1. chalcopyrite AGS (I-42d), Al-for-Ga substitution, substituted fraction x = 1/16: RS-DDH calculated largest gap near EF 2.399 eV, calculated energy of the lowest unoccupied state relative to the highest occupied state 2.399 eV [experiment: undoped AgGaS2 (I-42d): band gap = 2.7 eV (77 K, photoluminescence excitation)]
2. ordered Mg0.625Zn0.375O (I4/mmm), Al-for-Mg substitution (site 2 of 2), substituted fraction x = 1/10: PBEsol+U calculated largest gap near EF 1.782 eV, calculated energy of the lowest unoccupied state relative to the highest occupied state 0.000 eV
3. As2Se3 (arsenic(III) selenide) (C2/m), Au-for-As substitution (6-fold site), substituted fraction x = 1/12: r2SCAN+rVV10 calculated largest gap near EF 0.784 eV, calculated energy of the lowest unoccupied state relative to the highest occupied state 0.784 eV [experiment: As2Se3 (P21/c): band gap = 1.99 eV (an indirect gap, at 10 K, by electroabsorption, on a single crystal)]
4. AlIrNbLi (F-43m): r²SCAN calculated largest gap near EF 0.275 eV, calculated energy of the lowest unoccupied state relative to the highest occupied state 0.275 eV
5. ordered Sc0.125In0.375Al0.5N (C2), P-for-N substitution (site 1 of 4), substituted fraction x = 1/16: r²SCAN calculated largest gap near EF 1.444 eV, calculated energy of the lowest unoccupied state relative to the highest occupied state 1.444 eV
6. BaCdOSe (P63mc): LMBJ calculated largest gap near EF 3.038 eV, calculated energy of the lowest unoccupied state relative to the highest occupied state 3.038 eV
7. YSc2N3 (Cmcm), S substituting for N (next to 4 Sc and 1 Y), 1 in 18: r2SCAN+SOC calculated largest gap near EF 0.969 eV, calculated energy of the lowest unoccupied state relative to the highest occupied state 0.000 eV
8. AuSr8As5 (I-4), Ba-for-Sr substitution (site 2 of 2), substituted fraction x = 1/16: r²SCAN calculated largest gap near EF 1.125 eV, calculated energy of the lowest unoccupied state relative to the highest occupied state 1.125 eV